1. hexagonal MoPb2 (space group P6_422), uniaxially strained by -1.5% along [1-100]: GGA-PBE calculated bandgap 0.0 eV
2. trigonal Se (space group P3221): GW (G0W0@PBEsol) calculated bandgap 1.6 eV; vs lab value: band gap = 1.8 eV (hexagonal selenium, quoted experimental value)
3. Li16Ta2N8O (space group R-3): HSE06@PBE calculated bandgap 4.5 eV
4. cubic WTeO6 (space group Fm-3m): PBE0@PBE calculated bandgap 4.2 eV